DFT results

DFT-LDA predicts that ZrSn₂GeO₈ (Cmm2, #35) has a formation energy from the elements of -2.4 eV atom⁻¹.

DFT (PBEsol) predicts that hcp Ag (P63/mmc) (-0.5% uniaxial strain along [0001]) has a mean density of states in a window of roughly ±0.2 eV centred on EF of 0.296 states/eV per atom.

DFT (r2SCAN) predicts that CdCr2Te4 (Fd-3m) has a calculated band gap Eg of 0.0 eV.

optB88-vdW gives GeSiO4 (Cmmm) (+2% uniaxial strain along [010]) (remark: without LO-TO splitting) an ω_max(Γ) of 831 cm⁻¹.

DFT (PBEsol) gives LaY3O6 (R3) (-1.2% biaxial strain in the (0001) plane) a me* of 0.54 m0.

DFT (PBEsol) predicts that Pd₃AuCu₄ (Pmm2, #25) (uniaxial [001] strain of -3%) has a maximum first-shell bond length around copper of 2.725 Å.

SevenNet-l3i5 (machine-learned potential) gives YInTeSe (R3m, #160) a formation energy from the elements of -1.1 eV atom⁻¹.

MACE-MPA-0 (machine-learned potential) gives HgBa₂CoO₄ (P4/mmm, #123) a lowest optical phonon frequency at Γ (imaginary shown as negative) of 50.54 cm⁻¹.

DFT (PBE) gives Li₂PdP₂O₇ (Imma, #74) (uniaxial [100] strain of +2.25%) a mean atomic volume of 13 Å3/atom. When unstrained Li2PdP2O7 (Imma) is measured, the volume is 11.42 Å³/atom (diffraction).

PBEsol+U predicts that ScCu₂GaO₄ (P-3m1, #164) (-1.5% equibiaxial strain in (0001)) (remark: doubtful) has a mh* (harmonic average over directions) of 2.622 m0.

DFT (PBEsol) gives Al3As2Sb (P3m1) a VRH shear modulus G of 34.81 GPa, a polycrystalline Young's modulus (Hill) of 88.44 GPa, a C11 of 116.4 GPa, a C12 of 40.15 GPa and a C13 of 34.50 GPa.

DFT (PBE) predicts that Li₃Cr₂Zn₃ (P4mm, #99) (+1.5% equibiaxial strain in (001)) has a magnetization M of 1.0 μ_B/atom.

GFN1-xTB (tight binding) predicts that Al4NPAs2 (R3m) (at 3 GPa) has a mean atomic volume of 19 Å3/atom.

DFT (PBEsol) gives a two-dimensional structure of SnHfO₃ an a of 5.378 Å, a mean distance to the closest neighbouring atom of 2.090 Å and a geometric thickness (center to center of the outermost atoms) of 4.372 Å.

DFT (r2SCAN) predicts that VTiCN (P4/mmm, #123) (uniaxial [001] strain of -1%) has a mean density of states in a window of roughly ±0.2 eV centred on EF of 0.509 states/eV per atom and a mean carrier speed at the Fermi energy of 5.146 10⁵ m/s.

SevenNet-l3i5+D3(BJ) (machine-learned potential) gives Ta₃Nb₃Br₁₆ (Cm, #8) a B0 of 30 GPa.